PBE gives AlGaB₂P₄ (space group P4̄2m) a calculated band gap of 0.79 eV.
HSE06 gives a neutral sulfur vacancy defect (v_S) (site 2 of 2) in a sheet of Hf₃S₄Se₂ (27 atoms/cell) a valence band maximum below the vacuum level of 4.78 eV.
MACE-MPA-0 (machine-learned potential) gives calcium replacing strontium (Ca_Sr) in SrRuO₃ (monostrontium ruthenate) (space group Imma) (1 of 6 replaced) a substitution energy of -0.03 eV.
PBEsol gives a neutral aluminum vacancy defect (v_Al) (site 3 of 3) in GaAl₃As₄ (space group P1) (32-atom supercell, referenced to the pure elements) a formation energy E_f of 3.91 eV.
PW91 predicts that a (100)-oriented surface of monoclinic gallium sesquioxide (6.1 Å thin film) has a valence band maximum below the vacuum level of 7.10 eV.
PBE predicts that the (110) surface of Fe4Co (space group I4/m) (4.5 Å film) has an average nearest-neighbor distance of 2.422 Å, a separation of the film's two opposite outermost atomic planes of 3.465 Å and a smallest interatomic separation of 2.399 Å.
PBE+D3(BJ) gives HfVS₄ (space group C2/m) a mean atomic volume of 19.0 Å3/atom.
LDA predicts that a (110)-oriented surface of MgZnO₂ (space group P4/mmm) (10.5 Å thin film) has a valence band maximum below the vacuum level of 4.74 eV.
PBE+D3(BJ) gives HfSeTe (space group P3̄m1) a DOS within ~0.2 eV of E_F of 0.210 states/eV per atom.
PBE+D3(BJ) predicts that a sheet of ScSbTe3 (space group P2/m) (1 layer) has a valence band maximum below the vacuum level of 5.19 eV.
PET-MAD-S 1.6 (machine-learned potential) predicts that Al₃In (space group I4/mmm) has a single-crystal elastic constant C44 of 18.58 GPa, a ΔE_mix vs. I4/mmm In and I4/mmm Al of 142.1 meV per atom, a Poisson's ratio (Hill) of 0.417, a longitudinal acoustic velocity (polycrystalline average) of 4.596 km s⁻¹, a v_t (polycrystal) of 1.737 km s⁻¹ and a Debye temperature from elastic wave velocities of 222.9 K.
SevenNet-0+D3(BJ) (machine-learned potential) predicts that PbSn₃O₄ (space group Amm2) has a formation energy from the elements of -1.37 eV/atom.
PBEsol gives a (112̄0)-oriented surface of Ti₃AlN₄ (space group P3m1) (4.8 Å thin film) a DOS within ~0.2 eV of E_F of 0.365 states/eV per atom.
r²SCAN predicts that a neutral niobium vacancy defect (v_Nb) in Li₂TaNbO₆ (space group R3) (40-atom supercell, referenced to the pure elements) has a formation energy E_f of 18.43 eV.
r²SCAN gives an atomically thin sheet of β-gallium monosulfide (space group P6₃/mmc) (1L) (remark: doubtful: it includes the strain energy of another functional's geometry) a formation energy from the elements of -0.77 eV/atom.
optB86b-vdW gives the (11-20) surface of TlAlPAs (space group P3m1) (8.2 Å film) (remark: doubtful: it includes the strain energy of another functional's geometry) a surface formation energy of 0.51 J/m2.
r²SCAN predicts that CsRbZrCl₆ (space group F4̄3m) has a formation energy from the elements of -2.31 eV/atom.
HSE06@PBE gives an atomically thin sheet of WMoTe₄ (space group C2/m) (1L) an EA of 3.26 eV.
LDA predicts that a (010)-oriented surface of ScInN₂ (space group Pmmn) (9.0 Å thin film) has a surface formation energy of 1.17 J/m2.
PBE+D3(BJ) gives an atomically thin sheet of 14H-cadmium diiodide (thickness of 2 layers) an energy of cleavage of 0.22 J/m2.
PBE predicts that CsKCd₂Cl₆ (space group Fm3̄m) (remark: doubtful) has a directional harmonic mean hole mass ⟨1/m_h*⟩⁻¹ of 0.574 mₑ.
GLLB-SC gives an atomically thin sheet of BN (boron nitride) (space group Fmm2) (1L) a CBM effective mass of 1.30 mₑ.
PBE gives B substituting for C (site 1 of 2) in Zr4C3N (space group R-3m) (16.7% B) a lattice parameter a of 3.320 Å, a cell length c of 32.76 Å, an average distance from the dopant site to its 6 nearest neighbors of 2.414 Å and a volumetric strain based on volume per atom of 1.315 %.
PBE predicts that the (110) surface of MnZn (space group Pm-3m) (8.5 Å film) (remark: not the ground state) has a total magnetic moment per atom of 1.61 μB per atom.
PBE gives a neutral lithium-on-niobium antisite defect (Li_Nb) in Li₂NbSbO₆ (space group R3) (40 atoms/cell) an average nearest-neighbor outward relaxation at the defect site of 0.110 Å and a maximum host-atom displacement Δr_max of 0.360 Å.
PBE predicts that a (110)-oriented surface of B1 magnesium monoxide (10.5 Å thin film) has a surface formation energy of 2.17 J/m2. In the lab, MgO (Fm-3m) shows a mean surface energy of 1 J/m² (298 K).
r²SCAN predicts that indium replacing silver (In_Ag) in Pt₂AgZn (space group Pmmm) (doped at 1 in 8, biaxially strained by +1% in the (100) plane (tetragonal {100})) has a DOS within ~0.4 eV of E_F of 0.302 states/eV per atom.
PBE predicts that a (100)-oriented surface of InGaAs₂ (space group Pmn2₁) (8.3 Å thin film) (remark: doubtful: it includes the strain energy of another functional's geometry) has a surface formation energy of 0.50 J/m2.
WC predicts that nitrogen replacing oxygen (N_O) (site 1 of 2) in Na₂TaNbO₆ (space group R3) (1 of 18 replaced) has a net spin magnetic moment per cell of 1 μ_B and a largest single-site spin moment (m_max) of 0.603 μ_B.
PBE predicts that the (311) surface of Cu (space group Fm-3m) (10.8 Å film) has a calculated band gap of 0.00 eV. As measured, bulk Cu (Fm-3m) has a band gap of 0 eV (a metal, no gap).
PBE gives ZrTa5C6 (space group P-3m1) a DOS within ~0.4 eV of E_F of 0.309 states/eV per atom.
PW91 predicts that a (100)-oriented surface of wurtzite-derived magnesium germanium nitride (11.0 Å thin film) (remark: doubtful: it includes the strain energy of another functional's geometry) has a surface formation energy of 1.73 J/m2.